Benchmark for alpha-MnS (Fm-3m)

### Electronic dielectric constant
| source | value | notes |
|---|---|---|
| HSE06, on the structure from r2SCAN+rVV10 | 7.09 | calculated |
| r2SCAN and HSE06 | 7.02 | calculated |
| HSE06 hybrid DFT | 7.02 | calculated |
| r2SCAN shifted to the HSE06 gap | 6.96 | calculated |
| measured | 6.2 | α |
| measured | 6.8 | powder, analysis of reststrahlen reflectance |

### Highest zone-center phonon (calculated without LO-TO splitting)
| source | value | notes |
|---|---|---|
| r2SCAN+rVV10 | 186 cm⁻¹ | calculated |
| r2SCAN meta-GGA | 177 cm⁻¹ | calculated |
| measured | 185 cm⁻¹ | rock salt, infrared reflectance |

### Lattice constant a
| source | value | notes |
|---|---|---|
| vdW-DF2 | 5.291 Å | calculated |
| PBE+U | 5.277 Å | calculated |
| r2SCAN meta-GGA | 5.169 Å | calculated |
| OFR2 | 5.086 Å | calculated |
| DFT (PBE) | 5.132 Å | calculated |
| DFT-LDA | 4.8 Å | calculated |
| revTPSS | 5.122 Å | calculated |
| HSEsol | 5.151 Å | calculated |
| optB88-vdW | 5.134 Å | calculated |
| BEEF-vdW | 5.213 Å | calculated |
| SCAN | 5.152 Å | calculated |
| HSE06 hybrid DFT | 5.206 Å | calculated |
| PBE0 | 5.206 Å | calculated |
| BLYP | 5.241 Å | calculated |
| measured | 5.21 Å | NaCl type (B1), 299 K |
| measured | 5.223 Å | α, rock-salt (B1), above the Neel temperature |
| measured | 5.202 Å | rock salt, 130 K |
| measured | 5.221 Å | rock salt, 299 K |